{"compound": "Nb2CrMo3", "space_group": "R-3m", "method": "DFT-PBEsol", "atomic volume [Å3/atom]": 15.9}
{"compound": "Sr₂La₂O₂S₃", "space_group": "C2/m", "method": "r2SCAN+D3(BJ)-ATM", "remark": "doubtful: it includes the strain energy of another functional's geometry", "formation energy from the elements [eV/atom]": -2.90}
{"compound": "Ta₃Ag₂Au", "space_group": "C2/m", "method": "DFT-PBEsol", "average DOS within approximately ±0.4 eV of the Fermi level [states/eV per atom]": 0.836, "shear modulus (VRH average) [GPa]": 65.52, "Young's modulus E in the Hill approximation [GPa]": 176.5, "Γ-point frequency of the computational cell's topmost phonon branch [cm⁻¹]": 179.3, "mixing energy relative to TaAu and TaAg in the P4/mmm structure [meV per atom]": -10.71, "Poisson's ratio from the Hill-averaged bulk and shear moduli": 0.347}
{"compound": "GeSe2", "space_group": "I-42d", "system": "-3% biaxial strain in the (110) plane", "method": "DFT-r2SCAN", "unit cell dimension a [Å]": 5.968, "lattice parameter c [Å]": 9.245, "crystal density [g/cm3]": 4.660, "average nearest-neighbour interatomic distance [Å]": 2.362, "shortest Ge–X distance (X in the first shell) [Å]": 2.362, "longest Ge bond length in the first coordination shell [Å]": 2.368, "experiment": "unstrained GeSe2 (I-42d): a = 5.731, c = 9.691 Å (powder X-ray diffraction); unstrained GeSe2 (amorphous): density = 4.22 g/cm³"}